crystal	space group	functional	volume [Å³/atom]	observed
cubic Ti	Im-3m, #229	DFT-PBEsol	16.5	volume 17.68 Å³/atom (298 K, diffraction)
tetragonal K$_{2}$SnBrClI$_{4}$	I4mm, #107	DFT-PBEsol	37.5	-